DFT results

Task: estimate the r2SCAN+D3(BJ)-ATM result for I replacing S (I_S) (next to 3 Zr) in hexagonal ZrMoS4 (P-6m2) (-1.6% (0001) epitaxial strain, dopant fraction 1/16).
Answer: density of states N(E) averaged over approximately EF ± 0.4 eV 0.218 states/eV per atom

Q: What does r2SCAN+D3(BJ) give for La3Si2 (P4/mbm)?
A: The density of states N(E) averaged over approximately EF ± 0.4 eV is 0.910 states/eV per atom.

Q: What does r2SCAN+rVV10 give for Pt2STeSe2 (P3m1)?
A: The density of states N(E) averaged over approximately EF ± 0.4 eV is 0.267 states/eV per atom.

Q: What does DFT-PBEsol give for Nb replacing Zr (Nb_Zr) in tetragonal ZrGa3 (I4/mmm) (1 in every 9 substituted)?
A: The energy of substitution is 0.69 eV.

Q: What does DFT (r2SCAN) give for P replacing O (P_O) in rhombohedral KBe2BO3F2 (R32) (1 in every 12 substituted)?
A: The net spin magnetisation per cell is 1 Bohr magnetons and the largest atomic spin magnetic moment is 0.214 Bohr magnetons.

When Mo2SeS3 (alloy, P63/mmc) is measured, the optical gap is 1.79 eV (1 layer, photoluminescence).
Q: What does HSE06@PBE give for monoclinic Mo2SeS3 (Cm)?
A: The calculated bandgap energy is 1.25 eV.

Task: estimate the SevenNet-l3i5 (machine-learned potential) result for a (110) slab of cubic Li3In (Fm-3m) (film 7.0 angstroms in thickness).
Answer: specific surface energy 0.51 J/m^2

Q: What does DFT-PBE give for a (11-20) slab of rhombohedral Hg4ZnSe5 (R3m) (film 8.7 angstroms in thickness)?
A: The ionization energy is 5.43 eV.

Q: What does MACE-MPA-0+D3(BJ) (machine-learned potential) give for a (110) slab of thortveitite-type magnesium pyroarsenate (film 5.2 angstroms in thickness) (remark: doubtful: the cells may differ in a second way, such as a distortion that only some of them made, so their differences needn't come from the stated change)?
A: The specific surface energy is 0.81 J/m^2.

Task: estimate the DFT (LDA) result for a (10-10) slab of trigonal MnFeTe2 (P-3m1) (film 10.6 angstroms in thickness).
Answer: magnetic moment per atom 1.16 μB per atom

Experimentally, ZrO2 (monoclinic, P21/c) has a mean surface energy of 1.9 J/m² (surface enthalpy, derived from experimental data).
Task: estimate the DFT-PBE result for the (100) surface of ZrO2 (Pca21) (5.3 Å film) (remark: doubtful: it includes the strain energy of another functional's geometry).
Answer: specific surface energy 0.99 J/m^2

Q: What does DFT (r2SCAN) give for vacancy-ordered double perovskite Rb2SnCl6 (Fm-3m)?
A: The polycrystalline P-wave velocity is 2.788 km s⁻¹, the speed of sound (shear waves, polycrystal) is 1.571 km s⁻¹ and the elastic-constant Debye temperature TD is 168.7 K.

Q: What does rev-vdW-DF2 give for Bi replacing Se (Bi_Se) (site 3 of 4) in trigonal W4S3Se4Te (P3m1) (1 in every 12 substituted) (remark: doubtful: the moment doesn't fit the electron count, so bands are partly filled on this k-mesh)?
A: The net spin magnetisation per cell is 0.625 Bohr magnetons and the largest atomic spin magnetic moment is 0.100 Bohr magnetons.

Q: What does DFT-PBE give for a neutral Bi monovacancy (V_Bi) in R-phase bismuth ferrite (30-atom supercell, elemental reference states)?
A: The defect formation energy is 3.59 eV.

In the lab, Ag (Fm-3m) shows a mean surface energy of 1.14 J/m².
Q: What does EAM (force field) give for the (0001) surface of 4H-Ag (P63/mmc) (4.7 Å film)?
A: The specific surface energy is 0.86 J/m^2.

Task: estimate the DFT-PBE result for Cd replacing Sc (Cd_Sc) (site 1 of 3) in monoclinic YSc2N3 (C2/m) (1 in every 8 substituted).
Answer: a-axis length 17.19 Å, b-axis lattice constant 3.311 Å, lattice parameter c 5.706 Å, doped-site bond distance d_avg, averaged over the 6 nearest neighbours 2.450 Å and per-atom volume change ΔV/V0 1.592 %